First-principles data

scandium niobate (Cmc2₁), +1.6% (001) biaxial strain; vdW-DF3-opt2; computed E_g (direct): 2.963 eV [measured: unstrained ScNbO4 (monoclinic wolframite-type, P2/c): band gap = 4.8 eV (powder, UV-vis diffuse reflectance)]
Mg1 Se1 Te4 Zn4 (Imm2); HSE; computed E_g (direct): 2.266 eV
sodalite-type zinc(II) oxide; PBE0; computed E_g (direct): 3.423 eV [measured: ZnO (P63mc): band gap = 3.3 eV (298 K)]
In1 N2 Y1 (I4₁/amd); HSE; computed E_g (direct): 2.393 eV